{"formula": "monoclinic Er2 O7 Si2", "sg": "P2_1/c", "xc": "r2SCAN+rVV10", "shear modulus [GPa]": 71, "Young's modulus [GPa]": 184, "measured": "Young's modulus = 144 GPa (polycrystal, nanoindentation)"}
{"formula": "monoclinic Cl4 Mn1 Na1", "sg": "C2/c", "xc": "r2SCAN+rVV10", "free path beyond which half of the heat is carried at 300 K by the Boltzmann equation in r2SCAN [nm]": 7.6, "share of the heat-carrying phonons' scattering that is by four-phonon collisions at 300 K by the Boltzmann equation in r2SCAN [%]": 17.9}
{"formula": "hexagonal Ba1 Rh6 Si4", "sg": "P-6m2", "xc": "isotropic Eliashberg theory in r2SCAN", "superconducting temperature by isotropic Eliashberg theory [K]": 0.0}
{"formula": "tetragonal As1 Cu1 Ga2 Se2", "sg": "I-4m2", "xc": "r2SCAN+rVV10", "magnetic moment [μB per atom]": 0.00}
{"formula": "tetragonal Ba1 P2 Sn2", "sg": "P4_2mc", "xc": "r²SCAN", "magnetic moment [μB per atom]": 0.00}
{"formula": "orthorhombic Al2 Ge1 Mg1 N4", "sg": "Pmn2_1", "xc": "r2SCAN+rVV10", "shear modulus [GPa]": 110, "Young's modulus [GPa]": 277}
{"formula": "Ag2ZnSiS4", "sg": "Pc", "case": "temperature: 300", "xc": "GGA-PBEsol", "lattice thermal conductivity in its best direction at 300 K by the Boltzmann equation in PBEsol [W/(m K)]": 0.87, "mean lattice thermal conductivity with one isotope of each element at 300 K by the Boltzmann equation in PBEsol [W/(m K)]": 0.80, "share of the heat-carrying phonons' scattering that is by four-phonon collisions at 300 K by the Boltzmann equation in PBEsol [%]": 21.8, "free path beyond which half of the heat is carried at 300 K by the Boltzmann equation in PBEsol [nm]": 36.0, "lattice thermal conductivity along a at 300 K by the Boltzmann equation in PBEsol [W/(m K)]": 0.87, "lattice thermal conductivity along b at 300 K by the Boltzmann equation in PBEsol [W/(m K)]": 0.76}
{"formula": "tetragonal Sn3 Ti2", "sg": "P4/m", "xc": "GGA-PBEsol", "density [g/cm³]": 7.46, "energy above competing phases [meV/atom]": 198, "states at Fermi level [per eV per atom]": 1.02}